Calculated properties

[HSE06+D3] C9H8BrNO2 (space group P-1), at 4 GPa: a = 6.554 Å, length of lattice vector b = 6.404 Å, lattice constant c = 9.358 Å, ρ = 2.188 g/cm3, mean NN distance = 1.181 Å, minimum first-shell coordination distance d_min of H = 1.075 Å; vs experimental value: C9H8BrNO2 (P-1): a = 6.979, b = 7.412, c = 9.766 Å (single crystal, 296 K, single-crystal X-ray diffraction, on the paper's own axes)
[HSE06] KYHfTiO6 (space group F-43m), at 2 GPa: a = 7.906 Å, ρ = 6.054 g/cm3, mean NN distance = 2.107 Å, minimum first-shell coordination distance d_min of O = 1.920 Å, longest O bond length in the first coordination shell = 2.033 Å, volume change = -1.014 %
[r²SCAN] Hf3Zr6Ti3Fe2Se4 (space group P31m), 1.5 GPa: a = 7.394 Å, lattice constant c = 6.896 Å, ρ = 8.412 g/cm3, mean NN distance = 2.663 Å, minimum first-shell coordination distance d_min of Ti = 2.784 Å, longest Ti bond length in the first coordination shell = 3.474 Å
[r2SCAN+D3(BJ)] γ-selenious anhydride, -1% biaxial strain parallel to (001): a = 5.033 Å, length of lattice vector b = 4.445 Å, lattice constant c = 14.88 Å, ρ = 4.430 g/cm3, mean NN distance = 1.691 Å, minimum first-shell coordination distance d_min of O = 1.633 Å; vs experimental value: unstrained SeO2 (selenolite, tetragonal, P42/mbc): density = 4.161 g/cm³ (299 K, X-ray diffraction)
[r²SCAN] cesium tribromocuprate(II) (CsCuBr3) (space group I4/mmm): a = 7.445 Å, lattice constant c = 11.15 Å, ρ = 4.687 g/cm3, mean NN distance = 2.640 Å
[r²SCAN] ordered TaAs0.5P0.5 (space group Imm2), Imm2 atomic arrangement with 50% mixed pairs: a = 3.361 Å, length of lattice vector b = 3.401 Å, lattice constant c = 34.79 Å, ρ = 11.72 g/cm3, mean NN distance = 2.551 Å
[r²SCAN] LaFeSnN (space group P4/nmm), nonmagnetic calculation: a = 3.928 Å, lattice constant c = 9.473 Å, ρ = 7.440 g/cm3, mean NN distance = 2.294 Å
[r2SCAN+D3(BJ)] Bi8Te3 (space group R-3m), -1% uniaxial strain along [0001]: a = 4.491 Å, lattice constant c = 65.94 Å, ρ = 8.887 g/cm3, mean NN distance = 3.084 Å, minimum first-shell coordination distance d_min of Te = 3.083 Å, longest Te bond length in the first coordination shell = 3.256 Å
[r²SCAN] Mg2AlSi2 (space group Immm), -1.6% uniaxial strain parallel to [010]: a = 3.971 Å, length of lattice vector b = 5.456 Å, lattice constant c = 8.187 Å, ρ = 2.467 g/cm3, mean NN distance = 2.559 Å, minimum first-shell coordination distance d_min of Al = 2.535 Å
[r²SCAN] BaPtIrGe2 (space group I-4m2): a = 4.104 Å, lattice constant c = 13.05 Å, ρ = 10.12 g/cm3, mean NN distance = 2.673 Å
[HSE06] Ti3Si5C8 (space group P3m1), +1% biaxial strain parallel to (11-20): a = 3.181 Å, lattice constant c = 21.03 Å, ρ = 3.453 g/cm3, mean NN distance = 1.918 Å, minimum first-shell coordination distance d_min of Si = 1.876 Å, longest Si bond length in the first coordination shell = 1.936 Å
[r²SCAN] Ta3Mo5 (space group Imm2), +1% biaxial strain parallel to (100): a = 3.183 Å, length of lattice vector b = 4.568 Å, lattice constant c = 18.34 Å, ρ = 12.73 g/cm3, mean NN distance = 2.749 Å, minimum first-shell coordination distance d_min of Ta = 2.734 Å